Calculated properties

compound, space group, system, experiment, functional, remark, calculated smallest direct gap [eV]
γ-CuBr, F-43m, "+3% biaxial strain in the (001) plane, other dimensions held", "unstrained CuBr (cubic (Td), F-43m): band gap = 3.08 eV (single crystal, direct)", DFT-HSE06, -, 1.189
Mg2HgTe3, "P3m1, No. 156", -, -, PBE+D3(BJ), -, 0.714
WMoO6, -, "sheet, +2.4% biaxial strain in its plane", -, HSE03, -, 1.518
Cs6Se2ICl, P-6m2, -, -, HSE06@PBE, -, 2.599
ZrHfGe4Si2O16, "C2/m, No. 12", -, -, DFT-PBEsol, -, 1.708
GeSi2N4, "Pm, No. 6", -, -, revPBE, -, 3.821
SnZrS4, "P-3m1, No. 164", keeping the ZrSnSe4 lattice, -, PBE+D3(BJ), -, 1.567
Ga3InSeS3, "P3m1, No. 156", -, -, GW (G₀W₀@PBE), -, 2.014
Al4P2AsSb, "Pmm2, No. 25", under uniaxial strain of +1.5% in the [100] direction, -, PBE0@PBE, -, 2.084
CaSrO2, "P-6m2, No. 187", under uniaxial strain of -1% in the [1-100] direction, -, DFT-PBE, -, 3.444
orthorhombic tridymite (SiO2), "C2221, No. 20", "biaxial ε∥ = +1%, (001) plane", "unstrained SiO2 (P42/mnm): optical gap = 8.75 eV (single crystal, 290 K, optical absorption threshold)", HSE06@PBE, -, 7.380
rutile GeO2, "P42/mnm, No. 136", "biaxial ε∥ = -0.5%, (001) plane", "unstrained GeO2 (rutile, P42/mnm): optical gap = 5.35 eV (direct-allowed transition)", AM05, -, 0.962
Pb3Sr2BaO9, "P-3m1, No. 164", keeping the BaSr2Ti3O9 lattice, -, DFT-PBE, doubtful: the gap is so narrow that the bands may be crossed or inverted, 0.945
rocksalt LiBr, "Fm-3m, No. 225", P = 10 GPa, "LiBr (NaCl structure, Fm-3m) at ambient pressure: band gap = 7.95 eV", GW (G₀W₀@PBE), -, 8.255
La3Si2N3O4, "Immm, No. 71", -, -, WC, -, 1.398
TiHfPb2O6, "Imm2, No. 44", -, -, PBEsol+U, -, 2.739